First-principles data

## K5NaS3 in P-62m, #189
LDA results
conduction-band effective mass: 0.29 m₀

## CaSeO4 in Cmcm, #63
r2SCAN results
crystal density: 3.635 g/cm3
mean NN distance: 1.759 angstrom
a: 7.232 angstrom
cell parameter along the b axis: 6.425 angstrom
unit cell dimension c: 7.197 angstrom
average nearest-neighbor distance at the 4-coordinate Se site: 1.643 angstrom
experimental value: CaSeO4 (tetragonal, I41/a): density = 3.93 g/cm³

## VNbO4 in P-4m2, #115
PET-OMat-S (machine-learned potential) results
frequency of the lowest Γ-point optical mode (negative values denote imaginary frequencies): -67.79 cm⁻¹

## Nb3VO8 in Cmmm, #65, under uniaxial strain of +1.2% in the [001] direction
r2SCAN results
first-shell V bond distance (max.): 2.083 angstrom
mean transverse normal strain: -0.386 %

## ordered WS1.25Se0.75 in Cm, #8, Cm ordering, 40% unlike pairs
PBE results
remark: doubtful: it includes the strain energy of another functional's geometry
energy difference ΔE with respect to the Cm arrangement having 50% dissimilar-atom pairs: 3.428 meV per atom

## SnSi3Ge4 in Cm, +1.6% biaxial strain in the (001) plane
GFN1-xTB (tight binding) results
remark: doubtful: so small a gap may close between the k-points
calculated bandgap energy: 0.06 eV

## ordered Mg0.75Zn0.25Se in P4/mmm, #123
LDA results
shear modulus (VRH average): 47.30 GPa
E_Hill: 116.8 GPa
C11: 136.8 GPa
C12: 42.51 GPa
C13: 40.89 GPa

## Sb4SSe2Te3 in Cm, #8, -1% (001) biaxial strain
PBE+D3(BJ) results
energy relative to the unstrained structure: 1.240 meV per atom
⟨σ_∥⟩ (tension positive): -0.691 GPa

## Ta4WVC6 in P3m1, -2.4% biaxial strain in the (0001) plane
PBEsol results
DOS within ~0.4 eV of E_F: 0.375 states/eV per atom

## PbSi3C4 in P3m1, #156, under uniaxial strain of +1.5% in the [11-20] direction
PBE results
frequency of the lowest Γ-point optical mode (negative values denote imaginary frequencies): 90.55 cm⁻¹

## NbRuCuAl in Pmmm, #47, +2.4% (001) biaxial strain
PBEsol results
DOS within ~0.2 eV of E_F: 0.551 states/eV per atom
⟨v_F⟩: 4.765 10⁵ m/s
energy relative to the unstrained structure: 19.10 meV per atom

## GaTe, freestanding sheet, in-plane uniaxial ε = +1%, ⊥ shortest lattice translation
PBEsol+D3(BJ) results
calculated smallest direct gap: 2.085 eV

## Y2WO6 in Cmce, #64, lattice parameters set to Bi2WO6 values
PBE results
remark: doubtful
conduction-band effective mass: 0.44 m₀

## AgSn in R-3m, #166
PET-OMAD-S (machine-learned potential) results
E − E(P3m1): -41.37 meV per atom

## InAgO in Pma2, #28, under uniaxial strain of -1.6% in the [010] direction
rev-vdW-DF2 results
average volume per atom: 19.1 Å³ per atom

## TaWMo in I4mm
PET-OMat-S (machine-learned potential) results
average volume per atom: 16.6 Å³ per atom

## Pt4AgCuIn2 in P4/mmm, #123, under uniaxial strain of -3% in the [110] direction
LDA results
mean transverse normal strain: 1.000 %

## RbNaBeF4 in P63, on the lattice of KNaBeF4
PBEsol results
remark: doubtful
hole effective mass (harmonic mean over directions): 5.882 m₀

## hcp Ir in P63/mmc, #194
PBE results
K_0: 347 GPa
experimental value: Ir (fcc, Fm-3m): bulk modulus = 370 GPa

## half-Heusler HfPtGe in F-43m, #216
LDA+SOC results
hole effective mass (harmonic mean over directions): 0.246 m₀

## Te in Pm-3m, #221
SevenNet-l3i5 (machine-learned potential) results
aggregate compressional wave velocity V_P: 2.937 km/s
polycrystalline transverse sound velocity: 1.047 km/s
θ_D^el: 110.8 K
experimental value: Te (P3121): Debye temperature = 153 K (low temperature limit); Te (P3221): transverse speed of sound = 1.41 km/s (polycrystal, 98% dense, ultrasonic pulse-echo); Te (hexagonal, P3121): longitudinal speed of sound = 2610 m/s (293 K)

## cubic CsGeCl3 in Pm-3m, #221
PBE results
conduction-band effective mass: 0.14 m₀

## GaAlInP3 in P1, #1
PW91 results
remark: doubtful: it includes the strain energy of another functional's geometry
formation energy from the elements: -0.42 eV/atom

## Al2PSb in P3m1
GW (G0W0 from PBE) results
calculated bandgap energy: 0.80 eV

## ZnGa2Te4 in C2, #5
PBE+D3 results
average volume per atom: 30.3 Å³ per atom

## AuAg3 in P63/mmc, #194
EAM (force field) results
E − E(R-3m): 18.46 meV per atom

## L12 Pt3Ga, under uniaxial strain of -1.5% in the [111] direction
PBEsol results
DOS within ~0.2 eV of E_F: 0.618 states/eV per atom
⟨v_F⟩: 3.567 10⁵ m/s
energy relative to the unstrained structure: 3.168 meV per atom
uniaxial stress (tension positive): -4.534 GPa

## InN in F-43m, -2.4% biaxial strain in the (001) plane
PBEsol results
average volume per atom: 15.2 Å³ per atom
experimental value: unstrained InN (P63mc): volume = 15.39 Å³/atom (diffraction)

## kappa-Fe3AlC in Pm-3m
PBE results
DOS within ~0.2 eV of E_F: 0.899 states/eV per atom
spin polarization near the Fermi level: -62.33 %
highest spin moment of any atom: 1.111 μ_B
free-carrier plasma energy averaged over all directions: 2.347 eV
mean ρ_0 × λ over crystal directions: 15.05 10⁻¹⁶ Ω m²

## NaCrSe2 in R-3m
r2SCAN results
highest spin moment of any atom: 3.181 μ_B
experimental value: ordered moment = 2.36 μB (for Cr, powder neutron diffraction)

## GeBiInTe4, freestanding sheet, uniaxial Δa/a_0 = +1.2%, with a the shortest lattice vector
PBEsol results
remark: doubtful
work function Φ: 5.23 eV

## β-GaSe in P63/mmc
LDA results
average volume per atom: 23.9 Å³ per atom
experimental value: volume = 24.13 Å³/atom (diffraction)